{"formula": "trigonal VNb2Ti2N5", "sg": "No. 156", "xc": "HISS", "DOS near E_F (about ±0.2 eV) [states/eV per atom]": 0.370}
{"formula": "tetragonal Al5Rh3", "sg": "No. 99", "xc": "DFT-PBEsol", "DOS near E_F (about ±0.2 eV) [states/eV per atom]": 0.472, "modulus of rigidity (Hill average) [GPa]": 65.78, "Young's modulus (Voigt–Reuss–Hill average) [GPa]": 168.5, "C11 [GPa]": 270.8, "C12 [GPa]": 41.50, "C13 [GPa]": 87.94}
{"formula": "orthorhombic Al3CuNiPt", "sg": "No. 38", "xc": "DFT-r2SCAN", "DOS near E_F (about ±0.2 eV) [states/eV per atom]": 0.303, "isotropically averaged Drude plasma energy [eV]": 6.616, "directionally averaged resistivity–mean free path product [10⁻¹⁶ Ω m²]": 9.952}
{"formula": "trigonal VMo3Ta2C3", "sg": "No. 156", "case": "lattice fixed to that of Ta2Nb3VC3", "xc": "DFT-HSE06", "DOS near E_F (about ±0.2 eV) [states/eV per atom]": 0.362}
{"formula": "rhombohedral Ga5N4P", "sg": "No. 160", "xc": "rMS-RPBEl", "DOS near E_F (about ±0.2 eV) [states/eV per atom]": 0.046}
{"formula": "MoSi2", "sg": "P4/mmm", "xc": "DFT-r2SCAN", "DOS near E_F (about ±0.2 eV) [states/eV per atom]": 0.564, "mean Fermi velocity ⟨v_F⟩ [10⁵ m/s]": 3.206}
{"formula": "rhombohedral GaCo3Sc2", "sg": "No. 166", "xc": "DFT-PBEsol", "DOS near E_F (about ±0.2 eV) [states/eV per atom]": 1.220, "modulus of rigidity (Hill average) [GPa]": 64.59, "Young's modulus (Voigt–Reuss–Hill average) [GPa]": 170.4, "C11 [GPa]": 261.1, "C12 [GPa]": 92.37, "C13 [GPa]": 112.6}
{"formula": "tetragonal Au3P2", "sg": "No. 115", "xc": "DFT (LDA)", "DOS near E_F (about ±0.2 eV) [states/eV per atom]": 0.433}
{"formula": "Al", "case": "ε_[111] = -3.6%, uniaxial", "xc": "LAK", "DOS near E_F (about ±0.2 eV) [states/eV per atom]": 0.329, "mean Fermi velocity ⟨v_F⟩ [10⁵ m/s]": 15.78, "isotropically averaged Drude plasma energy [eV]": 12.46, "ħω_p,ab [eV]": 12.67, "free-carrier plasma energy in the c direction [eV]": 12.04, "directionally averaged resistivity–mean free path product [10⁻¹⁶ Ω m²]": 5.406, "observed": "unstrained Al (Fm-3m): plasma energy 14.8 eV, plasma energy 12.5 eV (298 K, intraband Drude strength, optical), plasma energy 14.98 eV, product of resistivity and mean free path 7.6 10⁻¹⁶ Ω m² (single crystal, by Fuchs' model, residual resistivity against thickness)"}
{"formula": "TiRhNiCu", "sg": "Pmmm", "case": "on the lattice of HfRhNiCu", "xc": "DFT-PBEsol", "DOS near E_F (about ±0.2 eV) [states/eV per atom]": 0.401, "mean Fermi velocity ⟨v_F⟩ [10⁵ m/s]": 2.306, "largest on-site spin moment [Bohr magnetons]": 0.000}
{"formula": "orthorhombic Al3GaN3Sb", "sg": "No. 38", "xc": "rSCAN", "DOS near E_F (about ±0.2 eV) [states/eV per atom]": 0.137}
{"formula": "LuZrPSe", "sg": "R3m", "case": "on the lattice of ScZrPSe", "xc": "DFT (LDA)", "DOS near E_F (about ±0.2 eV) [states/eV per atom]": 0.276, "mean Fermi velocity ⟨v_F⟩ [10⁵ m/s]": 3.699}
{"formula": "hexagonal Hf2OSe", "sg": "No. 194", "xc": "DFT-PBEsol", "DOS near E_F (about ±0.2 eV) [states/eV per atom]": 0.335, "modulus of rigidity (Hill average) [GPa]": 74.64, "Young's modulus (Voigt–Reuss–Hill average) [GPa]": 194.9, "C11 [GPa]": 257.5, "C12 [GPa]": 86.79, "C13 [GPa]": 146.4}
{"formula": "trigonal RhBa2", "sg": "No. 164", "xc": "TPSS", "DOS near E_F (about ±0.2 eV) [states/eV per atom]": 0.692, "mean Fermi velocity ⟨v_F⟩ [10⁵ m/s]": 4.310}
{"formula": "orthorhombic AgRuMo4W2", "sg": "No. 47", "xc": "vdW-DF2", "DOS near E_F (about ±0.2 eV) [states/eV per atom]": 1.101}
{"formula": "tetragonal ZnAuBa4", "sg": "No. 123", "case": "lattice fixed to that of Ba4CuZn", "xc": "DFT-r2SCAN", "DOS near E_F (about ±0.2 eV) [states/eV per atom]": 1.054}
{"formula": "orthorhombic AlAg2Sr2", "sg": "No. 71", "xc": "HSE12s", "DOS near E_F (about ±0.2 eV) [states/eV per atom]": 0.453}
{"formula": "monoclinic MnHg2CdS4", "sg": "No. 8", "xc": "DFT (LDA)", "remark": "not the ground state", "DOS near E_F (about ±0.2 eV) [states/eV per atom]": 0.042, "near-E_F spin polarization [%]": 78.53, "largest on-site spin moment [Bohr magnetons]": 4.538}
{"formula": "tetragonal CuAuYSi2", "sg": "No. 119", "xc": "DFT (LDA)", "DOS near E_F (about ±0.2 eV) [states/eV per atom]": 0.205}
{"formula": "B2 RuSi", "case": "ε_[111] = -3.6%, uniaxial", "xc": "vdW-DF-cx", "DOS near E_F (about ±0.2 eV) [states/eV per atom]": 0.098, "ΔE vs. the undeformed cell [meV per atom]": 13.00, "tension-positive uniaxial stress [GPa]": -10.18}
{"formula": "orthorhombic ZnNiSi", "sg": "No. 74", "case": "lattice fixed to that of NiZnGa", "xc": "DFT-PBEsol", "DOS near E_F (about ±0.2 eV) [states/eV per atom]": 0.539, "largest on-site spin moment [Bohr magnetons]": 0.000}
{"formula": "Ti2Ru3RhAl2", "sg": "I-4m2", "xc": "DFT-r2SCAN", "DOS near E_F (about ±0.2 eV) [states/eV per atom]": 0.467}
{"formula": "monoclinic GaAl2MoSc2", "sg": "No. 12", "case": "[010], [100] shear strain component = +5.4%", "xc": "DFT-PBEsol", "DOS near E_F (about ±0.2 eV) [states/eV per atom]": 0.771, "ΔE vs. the undeformed cell [meV per atom]": 13.32, "shear stress [GPa]": 4.514}
{"formula": "cubic RhTi3", "sg": "No. 223", "case": "lattice fixed to that of Ti3Au", "xc": "MS-PBEl", "DOS near E_F (about ±0.2 eV) [states/eV per atom]": 1.487}